Calculations on C16H24B2P2 (space group P-1) (at 1 gigapascals) with r²SCAN+D3(BJ) yield an average volume per atom of 9 Å3/atom. As measured, C16H24B2P2 (P-1) at ambient pressure has a volume of 9.55 Å³/atom (99 K, diffraction).

Calculations on FeSn4 (space group P4/mcc) with MACE-MPA-0 (machine-learned potential) yield a minimum optical phonon frequency ω_min at the Γ point (imaginary modes negative) of 15.27 cm-1.

With DFT (PBEsol), we obtain for MnRh (space group Pmma) (remark: not the ground state; doubtful) a DOS near EF (about ±0.2 eV) of 0.982 states/eV per atom and an average electron speed at the Fermi level of 3.450 10⁵ m/s.

Calculations on CoNiCu (space group P4/nmm) with MACE-MPA-0 (machine-learned potential) yield a bulk modulus of 188 GPa.